Crystal	Symmetry	System	observed	Functional	Remark	Volume per atom [Å3/atom]
SiSn	R3m	-	-	GGA-PBE	-	28.3
InAl3P2As2	Pmm2	-	-	BLYP	-	24.9
Ru3Al	Immm	-	-	PET-OMat-S (machine-learned potential)	-	13.7
iron orthoniobate (FeNbO4)	Cmmm	-	FeNbO4 (P2/c): volume 10.82 Å³/atom (diffraction)	GGA-PBEsol	not the ground state	11.0
Ca3PbF8	Cmmm	-	-	PET-MAD-S 1.6 (machine-learned potential)	-	14.5
Ba2SnSi2O8	P4bm	-	-	MACE-MPA-0 (machine-learned potential)	-	15.7
h-gallium(II) telluride	-	-	GaTe (C2/m): volume 29.94 Å³/atom (diffraction)	DFT-LDA	-	28.8
BaTiO3	Amm2	-	volume 12.87 Å³/atom (diffraction)	r²SCAN	-	13.0
HfTi2V3N6	C2/m	uniaxial strain ε = +1% along [001]	-	PET-OMAD-S (machine-learned potential)	-	9.3
Zr2SiGe	C2/m	-	-	GGA-PBEsol	-	18.1
rock salt titanium mononitride	-	-0.75% (110) biaxial strain	unstrained TiN (Fm-3m): volume 9.49 Å³/atom (diffraction)	MEAM (force field)	-	9.4
α-aluminium oxide	R-3c	at a pressure of 5 GPa	Al2O3 (R-3c) at ambient pressure: volume 8.53 Å³/atom (diffraction)	DFT-LDA	-	8.1
magnesium iodide (MgI2)	R-3m	+1.5% (0001) biaxial strain	unstrained MgI2 (P-3m1): volume 34.18 Å³/atom (150 K, diffraction)	PBE+D3(BJ)	-	34.4
HfZr2O6	P-3m1	-	-	GGA-PBEsol	-	10.8
BaSnGe3O9	P-6c2	at 8 GPa	BaSnGe3O9 (P-6c2) at ambient pressure: volume 15.04 Å³/atom (diffraction)	PET-MAD-S 1.6 (machine-learned potential)	-	14.3
2H-SnS2	P-3m1	-1% uniaxial strain along [11-20]	-	PBE+rVV10L	-	23.5